Calculated properties

Formula & Symmetry & Functional & Result & measured \\
\hline
Zn₂CaSb₂ & P3̄m1 & HSE06 hybrid DFT & computed Eg (direct) 0.51 eV & band gap = 0.26 eV (polycrystal, thermal gap from the Seebeck maximum) \\
Cs3InSb2 & Immm & HSE06 hybrid DFT & computed Eg (direct) 1.44 eV; computed E_gap with SO coupling 1.25 eV & - \\
Sn₂SrO₅ & Cmcm & HSE06 hybrid DFT & computed Eg (direct) 4.23 eV; density ρ 6.13 g cm⁻³; formation energy with respect to competing phases 101 meV per atom & - \\
Ti₂GdRbO₆ & Cmc2₁ & HSE06 hybrid DFT & computed Eg (direct) 4.33 eV; computed E_gap with SO coupling 4.12 eV & - \\